Simulation summary

vanadium(V) oxide (V2O5) (P321, No. 150)
functional: r2SCAN+D4
V/N: 17.9 Å^3/atom
experimental value: V2O5 (Pmmn): volume 12.91 Å³/atom (diffraction)

Ti3Cr2Si3 (titanium chromium silicide) (Cmcm, No. 63)
functional: DFT (r2SCAN)
V/N: 14.8 Å^3/atom

Li6VO5Cl (F-43m)
functional: DFT (r2SCAN)
V/N: 11.4 Å^3/atom

AgZnF4 (silver zinc fluoride) (P2_1/c, No. 14)
functional: DFT (r2SCAN)
V/N: 12.9 Å^3/atom

Mo4NiPt3 intermetallic (Pmmn, No. 59)
functional: DFT (r2SCAN)
V/N: 14.6 Å^3/atom

Ti3Al (P63/mmc)
functional: DFT-PBEsol
V/N: 16.1 Å^3/atom
experimental value: volume 16.72 Å³/atom (300 K, diffraction)

Mn2RuCu (P4/mmm)
functional: DFT (r2SCAN)
V/N: 13.2 Å^3/atom

Al2Hf2O7 (aluminum hafnium oxide) (Fd-3m, No. 227)
functional: DFT (r2SCAN)
V/N: 9.9 Å^3/atom

Na4Sn2Ge3O12 (R-3c)
functional: DFT (r2SCAN)
V/N: 13.3 Å^3/atom

Ba4Zn5As4O3 (I-4m2, No. 119)
functional: r2SCAN+rVV10
V/N: 20.8 Å^3/atom

BiTeOF7 (P-1, No. 2)
functional: hybrid DFT (HSE06)
V/N: 19.8 Å^3/atom

La4O (lanthanum oxide) (P3m1, No. 156)
functional: DFT (r2SCAN)
V/N: 30.0 Å^3/atom

PaAlC2 (protactinium aluminum carbide) (P3m1, No. 156)
functional: DFT (r2SCAN)
V/N: 15.0 Å^3/atom

BaCu6CdIn6O14 (R-3, No. 148)
functional: hybrid DFT (HSE06)
V/N: 14.7 Å^3/atom

Sr4NiWO8 (strontium nickel tungsten oxide) (Cmmm, No. 65)
functional: DFT (r2SCAN)
V/N: 13.8 Å^3/atom

NiTaWO6 (nickel tantalum tungsten oxide) (P4_2nm, No. 102)
functional: DFT (r2SCAN)
V/N: 11.0 Å^3/atom

Tl3Nb2Se4 (thallium niobium selenide) (R3m, No. 160)
functional: r2SCAN+rVV10
V/N: 24.1 Å^3/atom

PbO (Aem2)
functional: r2SCAN+rVV10
V/N: 19.1 Å^3/atom
experimental value: PbO (P4/nmm): volume 19.67 Å³/atom (182 K, diffraction)

TbPtGe (terbium platinum germanide) (Pnma, No. 62)
functional: DFT (r2SCAN)
V/N: 19.4 Å^3/atom
experimental value: volume 18.98 Å³/atom (diffraction)

β-tin monosulfide
functional: HSE06+D3
V/N: 22.6 Å^3/atom
experimental value: SnS (Pnma): volume 24.19 Å³/atom (diffraction)

Zn3Ge5Te9 (P3m1, No. 156)
functional: r2SCAN+rVV10
V/N: 27.5 Å^3/atom

K3TlSnS4 (potassium thallium tin sulfide) (P-43n, No. 218)
functional: r2SCAN+rVV10
V/N: 30.1 Å^3/atom

NaPd3P6 (sodium palladium phosphide) (C2/c, No. 15)
functional: DFT-PBEsol
V/N: 16.7 Å^3/atom

MgZnWO5 (C2/m)
functional: DFT (r2SCAN)
V/N: 14.1 Å^3/atom

BeSiAs2 (P-4m2, No. 115)
functional: r2SCAN+rVV10
V/N: 18.8 Å^3/atom

Fe2Al3 intermetallic (I4/mmm, No. 139)
functional: DFT (r2SCAN)
V/N: 12.4 Å^3/atom

ScSnS2Br (Pnma, No. 62)
functional: r2SCAN+rVV10
V/N: 25.1 Å^3/atom

Ni7Be5 intermetallic (P-3m1, No. 164)
functional: DFT (r2SCAN)
V/N: 9.0 Å^3/atom

ZnV3O8 (zinc vanadium oxide) (C2/c, No. 15)
functional: r2SCAN+U
V/N: 12.3 Å^3/atom
experimental value: ZnV3O8 (Iba2): volume 12.44 Å³/atom (diffraction)

CaLaFeTaO6 (Pc, No. 7)
functional: r2SCAN+U
V/N: 12.6 Å^3/atom

Pd13Be11Ga2 intermetallic (Cmmm, No. 65)
functional: DFT (r2SCAN)
V/N: 11.7 Å^3/atom

YMn2Si2 (I4/mmm)
functional: SCAN
V/N: 15.6 Å^3/atom